Computed values

Ba3ZrSn2O9 (P4/mmm), -0.5% uniaxial strain along [001]; DFT (PBEsol); theoretical smallest direct gap 1.814 eV
rorisite (CaClF) (P4/nmm), (100)-plane biaxial strain: +1.2%; DFT (PBE); theoretical smallest direct gap 5.667 eV
F$_3$LiMg (Cmcm); DFT (PBEsol); theoretical smallest direct gap 6.925 eV
antifluorite Rb$_2$S; r2SCAN meta-GGA; theoretical smallest direct gap 2.745 eV
2H-CuGaO2 (P63/mmc), +2% biaxial strain in the (0001) plane; RPBE; theoretical smallest direct gap 1.673 eV [observed: CuGaO2 (Pna21): optical gap 1.47 eV (at an unstated temperature, by diffuse reflectance, on a powder)]
GaO$_3$Sc (R3c); HSE06 hybrid DFT; theoretical smallest direct gap 5.260 eV
HfO$_4$Sn (Cmmm); r2SCAN meta-GGA; theoretical smallest direct gap 3.040 eV
BrIn (Pm$\bar{3}$m); optB88-vdW; theoretical smallest direct gap 1.221 eV [observed: BrIn (Cmcm): smallest direct gap 2.33 eV (2 K, polarised reflection)]
S$_2$W, freestanding sheet, +3.2% in-plane uniaxial strain perpendicular to the shortest lattice vector; HSE06@PBE; theoretical smallest direct gap 2.131 eV
ordered W$_{0.75}$Mo$_{0.25}$S$_2$ (Pmm2); PBE+D3(BJ); theoretical smallest direct gap 1.429 eV [observed: W0.75Mo0.25S2 (alloy, P63/mmc): band gap 2.27 eV (1 layer, 300 K, scanning tunnelling spectroscopy)]
CdZnSeTe (Pmm2), +2% biaxial strain in the (001) plane; DFT (PBE); theoretical smallest direct gap 0.767 eV
S$_4$SnTi (P$\bar{3}$m1); HSE06 hybrid DFT; theoretical smallest direct gap 1.359 eV
ClMg$_2$N (R$\bar{3}$m), shear strain of +1.5% between the [11$\bar{2}$0] and [1$\bar{1}$00] directions; DFT (PBEsol); theoretical smallest direct gap 2.320 eV
ordered Al$_{0.75}$In$_{0.25}$P (P$\bar{4}$3m), (001) plane strained biaxially by +1%, remaining dimensions unchanged; GW (G0W0 from PBEsol); theoretical smallest direct gap 2.218 eV
AuO$_2$Rb (Cmcm), lattice parameters set to CsAuO$_2$ values; HSE06@PBE; theoretical smallest direct gap 3.779 eV
Ge$_2$SbScTe$_5$ (P3m1), ε_[1$\bar{1}$00] = -1%, uniaxial; HSE06 hybrid DFT; theoretical smallest direct gap 0.629 eV